Within MS2, orthorhombic BaLa₂In₂S₇ (Pbam) is found to have an a-axis lattice constant of 11.646 Å, a cell parameter along the b axis of 12.427 Å and a lattice constant c of 4.071 Å. Within BLYP, KCu4AsS4 (P21) (remark: it relaxed far from the starting structure) is found to have an a-axis lattice constant of 6.766 Å, a cell parameter along the b axis of 6.726 Å, a lattice constant c of 10.554 Å and a β angle of 106.52 deg. Within BLYP, orthorhombic Ba₄Ru₃O₁₀ (Cmce) is found to have an a-axis lattice constant of 5.906 Å, a cell parameter along the b axis of 13.472 Å and a lattice constant c of 13.475 Å. Experimentally, Ba4Ru3O10 (Cmce) has a = 5.782, b = 13.279, c = 13.088 Å (300 K, neutron powder diffraction, on the paper's own axes). monoclinic Li₂SO₄·H₂O (P2₁) was studied in r2SCAN+rVV10, where its a-axis lattice constant equals 5.402 Å, its cell parameter along the b axis equals 4.757 Å, its lattice constant c equals 8.044 Å and its β angle equals 106.80 deg. As measured, it has a = 5.448, b = 4.834, c = 8.141 Å (single crystal, 90 K, single-crystal X-ray diffraction, on the paper's own axes). Within optB86b-vdW, hexagonal Mn₂Mo₃O₈ (P6₃mc) is found to have an a-axis lattice constant of 5.794 Å and a lattice constant c of 10.138 Å. Experiment gives it a = 5.795, c = 10.265 Å (12 K, X-ray powder diffraction). Within LAK, orthorhombic KY(TeO₃)₂ (Pnma) is found to have an a-axis lattice constant of 13.767 Å, a cell parameter along the b axis of 6.028 Å and a lattice constant c of 8.675 Å. When KY(TeO3)2 (Pnma) is measured, a = 13.563, b = 5.991, c = 8.56 Å (298 K, diffraction, on the paper's own axes). Within r2SCAN+D4, tetragonal BTO (P4mm) is found to have an a-axis lattice constant of 3.967 Å and a lattice constant c of 4.089 Å. Measurements on BaTiO3 (P4mm) find a = 4, c = 4.017 Å (diffraction). orthorhombic KV₄O₁₀ (Cmcm) was studied in r2SCAN+D4, where its a-axis lattice constant equals 3.639 Å, its cell parameter along the b axis equals 11.463 Å and its lattice constant c equals 18.829 Å. Experimentally, it has a = 3.678, b = 11.612, c = 18.633 Å (diffraction, on the paper's own axes). tetragonal lanthanum oxychloride was studied in vdW-DF3-opt2, where its a-axis lattice constant equals 4.090 Å and its lattice constant c equals 6.887 Å. As measured, it has a = 4.117, c = 6.881 Å. Within DFT-PBE, PbCl2-type barium bromide is found to have an a-axis lattice constant of 8.364 Å, a cell parameter along the b axis of 5.063 Å and a lattice constant c of 10.051 Å. In the lab, it shows a = 8.276, b = 4.956, c = 9.919 Å (diffraction, on the paper's own axes). Within revPBE+D3, BaFeSi4O10 (P4/ncc) (remark: D3 may have made this false) is found to have an a-axis lattice constant of 7.568 Å and a lattice constant c of 16.252 Å. When it is measured, a = 7.495, c = 16.05 Å (gillespite, X-ray diffraction). triclinic Ba₆Al₄(B₆O₁₃)(B₆O₁₄)(BO₃)₂ (P1̄) was studied in vdW-DF2, where its a-axis lattice constant equals 7.155 Å, its cell parameter along the b axis equals 14.158 Å, its lattice constant c equals 15.018 Å, its α equals 86.70 deg, its β angle equals 88.88 deg and its γ equals 83.57 deg. Within optB88-vdW, orthorhombic LaPt (Cmcm) is found to have an a-axis lattice constant of 3.978 Å, a cell parameter along the b axis of 11.192 Å and a lattice constant c of 4.573 Å. In the lab, LaPt (Cmcm) shows a = 3.974, b = 11.037, c = 4.558 Å (on the paper's own axes). orthorhombic lithium gallate (Pna2₁) was studied in rVV10, where its a-axis lattice constant equals 5.462 Å, its cell parameter along the b axis equals 6.405 Å and its lattice constant c equals 5.081 Å. Experimentally, LiGaO2 (Pna21) has a = 5.402, b = 6.372, c = 5.007 Å (orthorhombic wurtzite-like, 300 K, Pna21 setting, on the paper's own axes). Na2Mg(CO3)2 (R-3) was studied in revTPSS, where its a-axis lattice constant equals 4.969 Å and its lattice constant c equals 16.414 Å. As measured, it has a = 4.939, c = 16.382 Å (single crystal, synchrotron single-crystal XRD). 1T-vanadium diselenide (P3̄m1) was studied in PBE+D3, where its a-axis lattice constant equals 3.296 Å and its lattice constant c equals 5.992 Å. Experiment gives it a = 3.356, c = 6.15 Å (C6). Within RPBE, monoclinic LaVI₅O₁₆ (P2₁/c) is found to have an a-axis lattice constant of 7.996 Å, a cell parameter along the b axis of 18.680 Å, a lattice constant c of 13.168 Å and a β angle of 123.31 deg. cadmium telluride was studied in BEEF-vdW, where its a-axis lattice constant equals 6.678 Å. Experimentally, it has a = 6.482 Å. Within vdW-DF2, hexagonal ReB2 (P63/mmc) is found to have an a-axis lattice constant of 2.957 Å and a lattice constant c of 7.599 Å. In the lab, it shows a = 2.901, c = 7.482 Å (hexagonal ReB2 type, powder X-ray diffraction). Within optB88-vdW, epsilon-Cu₃Sn (Cmcm) is found to have an a-axis lattice constant of 5.581 Å, a cell parameter along the b axis of 49.043 Å and a lattice constant c of 4.293 Å. In the lab, Cu3Sn (Cmcm) shows a = 5.521, b = 47.781, c = 4.334 Å (293 K, diffraction, on the paper's own axes). Within vdW-DF2, bismuthinite (bismuth(III) sulfide) (Pnma) is found to have an a-axis lattice constant of 12.056 Å, a cell parameter along the b axis of 4.149 Å and a lattice constant c of 11.577 Å. When it is measured, a = 11.269, b = 3.972, c = 11.129 Å (diffraction, on the paper's own axes). hexagonal CaMg₂ (P6₃/mmc) was studied in HSEsol, where its a-axis lattice constant equals 6.169 Å and its lattice constant c equals 10.212 Å. Experiment gives CaMg2 (P63/mmc) a = 6.225, c = 10.18 Å (hexagonal, X-ray diffraction). Within r2SCAN+D3, orthorhombic NaBaP₃O₉ (P2₁2₁2₁) is found to have an a-axis lattice constant of 5.709 Å, a cell parameter along the b axis of 11.028 Å and a lattice constant c of 12.240 Å. Experimentally, NaBaP3O9 (P212121) has a = 5.785, b = 11.055, c = 12.278 Å (diffraction, on the paper's own axes). Within DFT-HSE06, inverse spinel NiFe2O4 (Imma) is found to have an a-axis lattice constant of 5.915 Å, a cell parameter along the b axis of 5.893 Å and a lattice constant c of 8.304 Å.